Simulation summary

When wurtzite SiC is calculated with r²SCAN, of the electrons alone, at long wavelengths, the refractive index is 2.566 and the birefringence is 0.066. Experimentally, it has a refractive index of 2.6686 (2H, at 500 nm). Experimentally, SiC (phase not stated) has a size of the birefringence of 0.043 (visible).

We ran r²SCAN+rVV10 on LaBi$_3$S$_6$ in P2$_1$/m, monoclinic and found that its volume is 26 Å³/atom.

We ran DFT-r2SCAN on FrUTaO$_6$ in P2$_1$, monoclinic and found that its volume is 18 Å³/atom.

When Sr$_2$RhH$_4$ in I4/mmm, tetragonal is calculated with DFT-PBEsol, the phonon-limited resistivity at 300 K is 16 μΩ cm.

When Y$_3$HgInBr$_{12}$ in C2, monoclinic is calculated with r²SCAN+rVV10, the energy of formation is -1.7 eV/atom.

We ran r²SCAN, for the best-conducting or the mean polarisation on Rb$_6$SeI in Amm2, orthorhombic (wavelength: 633, thickness: 10) and found that its energy of the lowest plasmon for the best-conducting or the mean polarisation is 1.70 eV.

When zinc-blende AgI is calculated with r²SCAN+rVV10 (remark: without LO-TO splitting), the top optical phonon is 104 cm-1. In experiments on AgI (P63mc), the highest zone-centre phonon is 112 cm⁻¹ (nanostructure, Raman scattering).

We ran DFT-r2SCAN on K$_4$Li$_5$Au in I4/mmm, tetragonal and found that its energy of formation is -0.1 eV/atom.

When Cd$_3$Si$_8$C$_8$ in P3m1, trigonal (wavelength: 450, thickness: 10) is calculated with DFT-r2SCAN, the least plasma energy over polarisations is 0.00 eV, the ratio of the second-greatest to the greatest of the three principal plasma energies is 1, the reflectance at 450 nm is 22 %, the plasmonic quality −ε1/ε2 at 450 nm is 0.05, the lightness L* is 82 and the redness a* is -10.

We ran DFT-r2SCAN on TlTaSe$_2$ in P6$_3$/mmc, hexagonal and found that its volume is 23 Å³/atom.

When Ta2WRu in Fm-3m is calculated with DFT-PBEsol, the phonon-limited resistivity at 300 K is 9 μΩ cm.

We ran r²SCAN+U on Li$_3$CrF$_6$ in Fm$\bar{3}$m, cubic and found that its largest atomic moment is 2.37 μB, its magnetisation is 0.00 T and its lead of parallel spins over the best other order is -1 meV per magnetic atom.